Task: estimate the PBEsol result for the (010) facet of monoclinic Ga4AsSb3 (Cm, No. 8) (8.5 Å film).
Answer: surface energy γ 0.55 J/m2

Q: What does PBE give for CsCl-type RhMg (Pm-3m, No. 221)?
A: The a-axis length is 3.123 angstrom.
When it is measured, a = 3.099 Å (X-ray powder diffraction).

Q: What does PBEsol give for rhombohedral In5P4As (R3m, No. 160)?
A: The a-axis length is 4.188 angstrom and the lattice constant c is 51.26 angstrom.

Task: estimate the PBE result for the (100) surface of In2AlAs2Sb (Imm2) (8.7 Å film).
Answer: surface energy γ 0.44 J/m2